Simulation summary

r2SCAN+rVV10 run on PtNi2Si3 (R3m), (11-20) surface, 7.4 Å film (remark: doubtful: the cells may differ in a second way, such as a distortion that only some of them made, so their differences needn't come from the stated change) finished: work function = 4.95 eV
AM05 run on BaZnIn6 (P4/mmm), neutral missing In atom (next to 3 In and 2 Zn), 32-atom cell, from the pure elements (remark: doubtful: it includes the strain energy of another functional's geometry) finished: formation energy = 0.69 eV
r2SCAN run on V2IrC, (11-20)-oriented slab, about 7 Å thick (on the ordered crystal's own axes), with Co for the outermost Ir (remark: doubtful: the cells may be in different spin or electronic states, so their differences needn't come from the stated change) finished: density of states within about 0.2 eV of the Fermi level = 0.721 states/eV per atom
r2SCAN run on tetragonal PbTiO3 (P4mm), As substituting for O (1-fold site), 1 in 18 finished: mean distance from the doped site to its nearest neighbour = 2.388 Å
HSE06 run on zinc-blende ZnSe (F-43m) finished: calculated widest gap near the Fermi level = 2.396 eV, calculated gap between filled and empty levels = 2.396 eV; vs experiment: band gap = 2.7 eV (zincblende, 298 K)
PET-OMat-S (machine-learned potential) run on HfRuPtSi2 (I-4m2) finished: lowest optical phonon at the zone centre (negative if imaginary) = 66.73 cm⁻¹
TASK run on KHgTlTe (F-43m), (110) surface, 8.5 Å film (remark: doubtful: the cells may differ in a second way, such as a distortion that only some of them made, so their differences needn't come from the stated change) finished: electron affinity = 1.99 eV
MVS run on Sc2HfGe2 (P4/mbm), (100)-oriented surface, 14.2 Å film finished: work function = 3.73 eV
HSE06 run on VWPd4 (P4/mmm), (110)-oriented surface, 3.9 Å film (remark: doubtful: it includes the strain energy of another functional's geometry) finished: surface energy = 2.00 J/m²
HSE06 run on CsSrBr3 (R-3), (11-20)-oriented surface, 8.1 Å film finished: mean distance to the nearest neighbour = 3.097 Å, distance between the film's outermost nuclei = 6.778 Å, shortest distance between two atoms = 2.919 Å
M06-SX run on CuAg2InTiSe4 (P-42m) finished: electron effective mass = 0.68 electron masses
HISS run on FeCo5Al6 (Cmmm), (010)-oriented surface, 6.0 Å film finished: calculated band gap = 0.00 eV
PET-OMat-S (machine-learned potential) run on ordered Sn0.5Ge0.1875Si0.3125 (Pm), Ga incorporated on the Sn sublattice (site 2 of 8), 1 in 16 finished: substitution energy = -0.30 eV
PBEsol run on GaCuO2 (Cmcm) finished: volume = 10.9 Å³ per atom; vs experiment: GaCuO2 (R-3m): volume = 11.32 Å³/atom (diffraction)
HSE06 run on TiRhAs (Pnma), Sc incorporated on the Ti sublattice, 1 in 8 finished: density of states within about 0.4 eV of the Fermi level = 0.309 states/eV per atom
evGW@r2SCAN run on C2NH8Br (P21/m), Te incorporated on the Br sublattice, 1 in 4 (remark: doubtful) finished: calculated widest gap near the Fermi level = 3.592 eV
r2SCAN+SOC run on Pt2Cu5Ge (Pbam) finished: density of states within about 0.4 eV of the Fermi level = 0.317 states/eV per atom
BEEF-vdW run on Be2Zn2STe3 (P-4m2), In substituting for Be, 1 in 8 finished: calculated widest gap near the Fermi level = 0.506 eV, calculated gap between filled and empty levels = 0.000 eV
PBEsol run on Ag8In2Sn (C2/m), (100)-oriented surface, 14.3 Å film finished: surface energy = 0.99 J/m²
optB88-vdW run on CsCl-type LaAg (Pm-3m), Pd incorporated on the Ag sublattice, 1 in 16 finished: density of states within about 0.4 eV of the Fermi level = 1.144 states/eV per atom
LDA run on Sr2CaIn2As4 (C2/m), (110)-oriented surface, 8.1 Å film (remark: doubtful: it includes the strain energy of another functional's geometry) finished: surface energy = 0.76 J/m²
r2SCAN+D3(BJ) run on BPSe4 (P222), As incorporated on the Se sublattice (site 1 of 2), 1 in 32 finished: substitution energy = 1.16 eV
r2SCAN run on InAl3P2Sb2 (Cmm2), Se substituting for Sb, 1 in 8 finished: substitution energy = -0.33 eV
r2SCAN run on InGaBP3 (Cm), (010)-oriented surface, 7.3 Å film finished: ionization energy = 5.43 eV
r2SCAN run on SrBi2Al2O7 (R32), Si incorporated on the Bi sublattice, 1 in 8 finished: substitution energy = -2.63 eV
PBEsol+U run on Ba2CuGe2O7 (P-421m), (100) surface, 12.7 Å film finished: electron affinity = 3.59 eV
r2SCAN run on PtCu6 (R-3), neutral missing Pt atom, 28-atom cell, Cu-rich finished: formation energy = 1.30 eV
HSE06 run on ordered Mg0.4Hg0.6Te0.5S0.3Se0.2 (C2) finished: mean distance from S to its 4 nearest neighbours = 2.594 Å, mean distance from Te to its 4 nearest neighbours = 2.796 Å
r2SCAN run on TaPd9Sb2 (P4/mmm) finished: formation energy = -0.40 eV per atom
HSE03 run on V2Sn3S10 (C2/m), sheet, 1 layer (remark: doubtful: the cells may be in different spin or electronic states, so their differences needn't come from the stated change) finished: electron affinity = 6.39 eV
r2SCAN run on NiWO4 (P2/c), (110) surface, 10.6 Å film (remark: not the ground state) finished: magnetic moment = 0.33 μB per atom
r2SCAN run on Co5Pt6Cu (Cmmm), (010) surface, 11.4 Å film finished: magnetic moment = 1.06 μB per atom